Formula, Symmetry, System, experiment, Method, Result
hexagonal K₆MnTe₄, "P6₃mc, #186", neutral Te vacancy (V_Te), -, r2SCAN+rVV10, change of the net moment by a vacancy 0.00 μB
monoclinic C₆H₅ON₂Cl, "P2₁/c, #14", -, -, r2SCAN+rVV10, calculated band gap 3.89 eV
orthorhombic TiFe₅(101) surface, "Cmmm, #65", -, -, r2SCAN, work function 3.74 eV
TlSbF6, R-3m, -, -, r2SCAN+U, energy of formation -2.48 eV per atom
monoclinic Sc₃AsTe₂, "C2/m, #12", -, -, r2SCAN, shear modulus 45 GPa; Young's modulus 111 GPa
rhombohedral CuMg₈Al₁₅O₃₂, "R3̄m, #166", -, -, r2SCAN, energy of formation -3.13 eV per atom
rhombohedral As₂Te₂S, "R3̄m, #166", -, -, an optimally tuned hybrid (PBE-based), tuned share of exact exchange at short range 17.2 %; spread of the Wannier function that it's tuned on 4.74 Å²
rhombohedral ZnCoFe₄O₈, "R3m, #160", -, -, r2SCAN, bulk modulus 189 GPa
Tl2(IO3)3, P-1, (001) surface, -, r2SCAN, ionization potential 6.41 eV
D8m Cr₅Si₃, -, no spin, Cr5Si3 (I4/mcm): volume = 12.18 Å³/atom (diffraction), r2SCAN, volume 11.5 Å³ per atom
triclinic Hf₁₅RuO₃₂, "P1, #1", -, -, r2SCAN, bulk modulus 201 GPa
tetragonal Ba₁₆ZnSc₇Mo₈O₄₈, "I4mm, #107", -, -, r2SCAN+U, volume 13.7 Å³ per atom